Simulation summary

| Crystal | Space group | System | Functional | Volume [Å³/atom] | experimental value |
|---|---|---|---|---|---|
| MoGeSi | No. 43 | - | GAM | 13.5 | - |
| Ba4NiPt | No. 10 | - | r²SCAN+rVV10 | 43.1 | - |
| CsCl-type PdCu | - | external pressure of 12 GPa | SCAN | 12.4 | PdCu (Pm-3m) at ambient pressure: volume 13.34 Å³/atom (diffraction) |
| ordered CsMgAs0.5Sb0.5 | No. 99 | - | r2SCAN meta-GGA | 33.8 | - |
| Hg3SSe2 | No. 156 | external pressure of 8 GPa | mBEEF | 25.2 | - |
| ordered Sn0.5Ge0.5S0.25Se0.75 | No. 160 | uniaxially strained by +0.75% along [11-20] | HSE06 hybrid DFT | 25.0 | - |
| Pt2Pb3Se2Te3 | No. 160 | - | SevenNet-l3i5 (machine-learned potential) | 27.0 | - |
| TiNbGaC | P-6m2 | - | DFT-LDA | 13.5 | - |
| Sc3Co6In2Ga | No. 12 | - | r2SCAN meta-GGA | 14.1 | - |
| CaMgAu2Al | F222 | - | HSE06 hybrid DFT | 21.5 | - |
| BaSrAlTaO6 | No. 216 | - | PET-OMAD-S (machine-learned potential) | 12.2 | - |
| Pd3Ag | No. 166 | - | r²SCAN+SOC | 15.4 | - |